Q: What does SevenNet-0 (machine-learned potential) give for HgInAl (F-43m)?
A: The lowest zone-centre optic mode frequency (negative when imaginary) is 97.06 1/cm.

Task: estimate the PBE result for Ti$_{3}$SiSe$_{8}$ (C2/m, no. 12) (-2.4% biaxial strain in the (100) plane).
Answer: calculated energy gap 0.00 eV

Task: estimate the PBE result for TlCdAg$_{2}$ (Pmm2, no. 25) (-2% uniaxial strain along [100]).
Answer: volume 21.2 Å³/atom

Q: What does r²SCAN give for CoIr$_{2}$Ru$_{2}$ (R3m, no. 160)?
A: The magnetic moment per atom is 0.42 μ_B/atom.

Q: What does GFN1-xTB (tight binding) give for B$_{2}$NP (P$\bar{6}$m2, no. 187) (at 6 GPa) (remark: doubtful: it relaxed to a cell whose proportions differ from the given one's by over 8%)?
A: The volume is 10.5 Å³/atom.

Task: estimate the PET-OMat-S (machine-learned potential) result for Nb$_{5}$C$_{2}$N$_{3}$ (R$\bar{3}$m, no. 166).
Answer: lowest zone-centre optic mode frequency (negative when imaginary) 79.30 1/cm

Q: What does MACE-MPA-0 (machine-learned potential) give for Al$_{3}$As$_{2}$Sb (Imm2, no. 44)?
A: The lowest zone-centre optic mode frequency (negative when imaginary) is 79.00 1/cm.

Task: estimate the r²SCAN result for TiSi2-type titanium digermanide (remark: doubtful).
Answer: DOS at E$_{F}$ 0.331 states/eV per atom

Q: What does rigid-ion Morse (force field) give for Zn$_{3}$MgO$_{4}$ (I$\bar{4}$2m, no. 121) (+1.5% biaxial strain in the (100) plane, other dimensions held)?
A: The strain energy is 4.695 meV per atom and the half-trace of the in-plane stress tensor (compression negative) is 4.107 GPa.

Task: estimate the EAM (force field) result for TaTi (P3m1, no. 156).
Answer: volume 17.8 Å³/atom

Task: estimate the r²SCAN result for molybdenum (Mo) (Im$\bar{3}$m, no. 229).
Answer: bulk modulus B 273 GPa
Experiment gives Mo (Im-3m) a bulk modulus of 272.5 GPa (bcc).

Task: estimate the PBE+D3(BJ) result for cadmium chloride (CdCl$_{2}$) (Fm$\bar{3}$m, no. 225).
Answer: static relative permittivity 19.2

Task: estimate the MACE-MPA-0 (machine-learned potential) result for monoclinic Cr$_{3}$Te$_{4}$.
Answer: enthalpy of formation -0.21 eV/atom

Q: What does LDA give for Cu$_{5}$Ni (C2/m, no. 12)?
A: The volume is 10.9 Å³/atom.

Task: estimate the r²SCAN0 result for lithium zinc nitride (LiZnN) (P4$_{2}$/mmc, no. 131).
Answer: calculated energy gap 2.49 eV
As measured, LiZnN (F-43m) has a band gap of 1.98 eV (photoacoustic spectroscopy).

Task: estimate the GW (G₀W₀@PBE) result for CsCl-type cesium iodide (Pm$\bar{3}$m, no. 221) (at 4 GPa).
Answer: calculated energy gap 5.51 eV
Measurements on CsI (Pm-3m) at ambient pressure find a band gap of 6.2 eV.

Task: estimate the LDA result for KZnAs (P63/mmc).
Answer: volume 24.2 Å³/atom
In experiments on it, the volume is 26.43 Å³/atom (diffraction).

Task: estimate the rev-vdW-DF2 result for TaMoSe$_{4}$ (P$\bar{6}$m2, no. 187).
Answer: mass density 7.707 g/cm³, mean nearest-neighbor separation 2.573 Å, unit-cell edge length a 3.377 Å, length of lattice vector c 12.93 Å and average nearest-neighbor distance at the 6-coordinate Ta site 2.592 Å

Q: What does MACE-MPA-0 (machine-learned potential) give for Hg$_{2}$MnLu (P4/mmm, no. 123)?
A: The bulk modulus B is 63 GPa.

Task: estimate the PBEsol result for ScInN2 (R-3m) (+1% biaxial strain in the (0001) plane).
Answer: strain energy 3.021 meV per atom and half-trace of the in-plane stress tensor (compression negative) 4.230 GPa

Task: estimate the PBE result for PZT 50/50 (Pb$_{2}$ZrTiO$_{6}$) (P4mm, no. 99) (-2.4% biaxial strain in the (100) plane) (remark: doubtful).
Answer: electron effective mass 0.88 m_0

Task: estimate the PBE result for AgInTe2 (P-4m2) (at 1 GPa).
Answer: volume 34.1 Å³/atom
Experimentally, AgInTe2 (I-42d) at ambient pressure has a volume of 33.02 Å³/atom (diffraction).

Q: What does PBEsol give for In3Al3N4P2 (Cm)?
A: The density of states N(E) averaged over approximately E$_{F}$ ± 0.4 eV is 0.080 states/eV per atom.

Q: What does LDA give for PbSnTe$_{2}$ (Pmn2$_{1}$, no. 31) (remark: doubtful: it includes the strain energy of another functional's geometry)?
A: The enthalpy of formation is -0.29 eV/atom.

Task: estimate the PBE result for Sc3GaGe (Pm-3m) (remark: without LO-TO splitting).
Answer: maximum zone-center phonon frequency (no LO-TO splitting) 373 1/cm

Task: estimate the PBE result for Cu$_{3}$MgO$_{4}$ (P$\bar{4}$3m, no. 215) (remark: doubtful).
Answer: spin polarisation near the Fermi level -43.69 %

Task: estimate the PBEsol result for Sn$_{3}$Si (P3m1, no. 156).
Answer: enthalpy of formation 0.12 eV/atom

Q: What does PBEsol give for CuScS$_{2}$ (P3m1, no. 156) (-2.4% uniaxial strain along [0001], other dimensions held)?
A: The mean nearest-neighbor separation is 2.302 Å, the shortest S–neighbor distance in the first coordination shell is 2.219 Å and the maximum first-shell bond length around sulfur is 2.511 Å.

Task: estimate the PET-MAD-S 1.6+D3(BJ) (machine-learned potential) result for InAl3P4 (R3m) (+0.75% biaxial strain in the (10-10) plane).
Answer: volume 21.7 Å³/atom

Q: What does rev-vdW-DF2 give for orthorhombic stannous fluoride (-1% uniaxial strain along [100])?
A: The strain energy is 0.239 meV per atom and the axial stress under uniaxial loading (tensile positive) is -0.111 GPa.

Q: What does SevenNet-l3i5 (machine-learned potential) give for Fe (Fm-3m)?
A: The Voigt–Reuss–Hill shear modulus is 68.87 GPa, the Young's modulus (Voigt–Reuss–Hill average) is 174.1 GPa, the C$_{11}$ is 139.7 GPa, the C$_{12}$ is 114.8 GPa, the C$_{44}$ is 174.4 GPa and the Poisson's ratio (Hill) is 0.264.
When Fe (bcc, Im-3m) is measured, the Young's modulus is 200 GPa (average). When Fe (α bcc, Im-3m) is measured, the shear modulus is 82 GPa. When Fe (α, bcc, Im-3m) is measured, the Poisson's ratio is 0.28.

Q: What does rigid-ion Morse (force field) give for TiZrBa$_{2}$O$_{6}$ (Amm2, no. 38) (-1% biaxial strain in the (100) plane) (remark: doubtful; without LO-TO splitting)?
A: The maximum zone-center phonon frequency (no LO-TO splitting) is 938 1/cm.